Calculated properties

When Ag16Hg7AuGe8O32 (space group P1) is calculated with r2SCAN, the formation energy from the elements is -0.78 eV atom⁻¹.

We ran r2SCAN on TiSrSi<sub>3</sub>O<sub>9</sub> (space group P-6c2, No. 188) and found that its formation energy from the elements is -3.18 eV atom⁻¹.

We ran r2SCAN on Ga<sub>4</sub>CoLu<sub>2</sub>Ge<sub>2</sub> (space group I4/mmm, No. 139) and found that its total magnetic moment per atom is 0.00 Bohr magnetons per atom.

We ran r2SCAN, against HSE06's band edges on a F-on-N substitution (F<sub>N</sub>) in sinoite (disilicon dinitride oxide) and found that its donor ionization energy is 3.93 eV, its acceptor charge transition level referenced to the VBM is 4.43 eV and its ionisation energy of the defect's deepest level with respect to the closer band edge is 2.68 eV.

When Be<sub>2</sub>MgSe<sub>3</sub> (space group Cmc2<sub>1</sub>, No. 36) is calculated with HSE06, the theoretical E<sub>g</sub>^dir is 4.48 eV and the bandgap calculated with spin–orbit coupling (SOC) is 4.23 eV.

When SrGa2Ge2O8 (space group C2/c) is calculated with r2SCAN, the theoretical energy gap is 3.96 eV.

We ran HSE06 on Pd<sub>2</sub>La<sub>2</sub>O<sub>5</sub> (space group P4<sub>2</sub>/m, No. 84) and found that its mean atomic volume is 14.0 Å³/atom. As measured, it has a volume of 14.05 Å³/atom (diffraction).

We ran r2SCAN+rVV10 on Pb<sub>3</sub>B<sub>2</sub>O<sub>6</sub> (space group C2/m, No. 12) and found that its mean atomic volume is 14.8 Å³/atom.

We ran r2SCAN on a (001)-oriented TmOs2Si2 surface (space group #139) and found that its surface energy per unit area is 1.72 J m-2.

When a Sc-on-Ti substitution (Sc<sub>Ti</sub>) in SnTi<sub>2</sub>O<sub>6</sub> (space group P-31m, No. 162) is calculated with r2SCAN, against HSE06's band edges, the acceptor charge transition level referenced to the VBM is 0.68 eV and the ionisation energy of the defect's deepest level with respect to the closer band edge is 0.68 eV.

When Ti<sub>2</sub>CrO<sub>6</sub>(11-22) surface (space group P-31m, No. 162) is calculated with r2SCAN+U+rVV10, the surface energy per unit area is 1.05 J m-2.

We ran DD-RSH-CAM with spin-orbit coupling on SnHf<sub>3</sub>O<sub>8</sub> (space group P2, No. 3) and found that its theoretical energy gap is 6.82 eV.

When a Na-on-Cd substitution (Na<sub>Cd</sub>) in Cd<sub>2</sub>HgSe<sub>3</sub> (space group Cc, No. 9) is calculated with r2SCAN+rVV10, against HSE06's band edges, the donor ionization energy is 0.69 eV, the acceptor charge transition level referenced to the VBM is 0.25 eV and the ionisation energy of the defect's deepest level with respect to the closer band edge is 0.25 eV.

When Sc<sub>2</sub>LiO<sub>3</sub> (space group Immm, No. 71) is calculated with r2SCAN, the shear modulus of elasticity is 111 GPa and the Young's modulus E is 270 GPa.

When WZr<sub>7</sub>Pb<sub>8</sub>O<sub>24</sub> (space group Pm-3m, No. 221) is calculated with r2SCANh, the theoretical energy gap is 0.37 eV.

We ran r2SCAN+rVV10 on the (01-18) surface of SbAsTeSe2 (space group R3m) and found that its surface energy per unit area is 0.33 J m-2.